First-principles data

| compound | space group | system | functional | remark | computed min. direct gap [eV] | experiment |
|---|---|---|---|---|---|---|
| TiS2 | P6_3mc | fixed SnS2 cell | DFT (LDA) | doubtful: the gap is so narrow that the bands may be crossed or inverted | 0.144 | - |
| KAg2PS4 | I-42m | +3% biaxial strain in the (100) plane | B3LYP | - | 3.330 | - |
| anatase-type ZrO2 | - | uniaxial [001] strain of +1% | HSE06@PBE | - | 6.167 | unstrained ZrO2 (monoclinic, P21/c): smallest direct gap 5.3 eV (electron energy loss spectroscopy) |
| ordered CdS0.75Te0.25 | Cm | - | PBE0@PBE | - | 1.944 | - |
| KLaTi2O6 | Amm2 | uniaxial [100] strain of -1% | DFT-PBEsol | - | 2.096 | - |
| Li2BaTa2O7 | I4/mmm | +1.5% uniaxial strain along [110], other dimensions held | PBE0@PBE | - | 5.005 | - |
| β-SiC | - | under biaxial strain of +1.5% in the (001) plane, other dimensions fixed | GW (G₀W₀@LDA) | - | 5.627 | unstrained SiC (3C, F-43m): smallest direct gap 6.0 eV (298 K) |
| SnSi5C6 | P3m1 | - | HSE06@PBE | - | 3.386 | - |
| Mg3ZnO4 | P4/mmm | -2.4% uniaxial strain along [001] | DFT-PBE | - | 3.428 | - |
| BPO4 | P3_121 | at 15 GPa | DFT-HSE06 | - | 10.22 | - |
| HfO2 | P6422 | at 4 GPa | DFT-PBE | - | 4.747 | HfO2 (monoclinic, P21/c) at ambient pressure: smallest direct gap 5.61 eV (powder, 300 K, diffuse reflectance) |
| ScInGaAlS6 | R3 | (11-20) biaxial strain, ε = -1% | optB88-vdW | - | 1.729 | - |